Simulation summary

[r²SCAN] Pd₄Cu₃Si (space group Fmmm), non-spin-polarized: atomic volume = 13.2 Å3/atom
[r²SCAN] Sc₆Mg₂C (space group Fm3̄m): atomic volume = 21.9 Å3/atom
[r²SCAN] CaSc₃₅Sb₁₈P₁₈ (space group P3m1): atomic volume = 22.1 Å3/atom
[r²SCAN] Lu2Ni2GaGe3 (space group Amm2): atomic volume = 16.9 Å3/atom
[r²SCAN] SrPdAl₆ (space group P4/mmm): atomic volume = 20.0 Å3/atom
[r²SCAN+U] Bi₂CoMnO₆ (space group C2/c): atomic volume = 11.9 Å3/atom
[r²SCAN] chalcopyrite-type zinc germanium phosphide: atomic volume = 19.9 Å3/atom [experimental value: volume 20.05 Å³/atom (diffraction)]
[r²SCAN] AlSbO₄ (aluminum antimonate) (space group C2/m): atomic volume = 11.8 Å3/atom